Calculated properties

When NaNi2S3 (space group P-3m1, No. 164) is calculated with r2SCAN, of the electrons alone, the refractive index is 3.670.
We ran vdW-DF-cx on SnF (space group R-3m) and found that its density is 5.68 g/cm³, its energy above competing phases is 206 meV/atom and its states at Fermi level is 0.08 per eV per atom.
When Hg9O2 (space group C2/m, No. 12) is calculated with r2SCAN+rVV10, the net moment is 0.00 μB/atom.
We ran r²SCAN on AgTiO(BO3) (space group P-6, No. 174) and found that its energy of formation is -2.30 eV/atom.
When BaNiF6 (space group R-3m) is calculated with r2SCAN+U, the bulk modulus is 59 GPa.
When Na2Cu2ZrS4 (space group C2/m, No. 12) is calculated with r²SCAN, the mean electron mass is 0.52 m_e.
When Cs2SiAs2 (space group Ibam) is calculated with r2SCAN+rVV10, the theoretical least direct gap is 1.78 eV.
When SrCaTiO4 (space group I4mm) is calculated with r²SCAN, the density is 4.37 g/cm³, the energy above competing phases is 53 meV/atom and the cohesive energy is 6.18 eV/atom.
When RaPb2P2 (space group R-3m) is calculated with r²SCAN, the net moment is 0.00 μB/atom.
We ran r²SCAN on Li5ScCl8 (space group Cmmm, No. 65) and found that its static permittivity is 10.0.
We ran r²SCAN on PdSn4 (space group Im-3m, No. 229) and found that its share of sunlight that a flat surface absorbs is 16 %, its plasmonic quality −ε1/ε2 at 532 nm is 1.61, its reflectance at 532 nm is 78 %, its transmittance of daylight through a film 10 nm thick is 29 %, its contrast of the reflectance between polarisations at 532 nm is 0 points and its ratio of the second-greatest to the greatest of the three principal plasma energies is 1.
When HoBeSiH (space group P4/nmm) is calculated with r²SCAN (remark: 4f levels left out), the theoretical band gap is 0.00 eV.
When NaYI4 (space group P2/m, No. 10) is calculated with r2SCAN, averaged at 300 K, the mean hole mass is 1.37 mₑ.
We ran r2SCAN+rVV10 on Na2InAlTe4 (space group I-42m) and found that its net moment is 0.00 μB/atom.
When ordered Cs0.5Na0.5H (space group P4/mmm, No. 123) is calculated with r²SCAN, the net moment is 0.00 μB/atom.
As measured, SnO (P4/nmm) has a volume of 17.48 Å³/atom (diffraction). We ran vdW-DF3-opt2 on tetragonal SnO and found that its volume is 17.8 Å³/atom.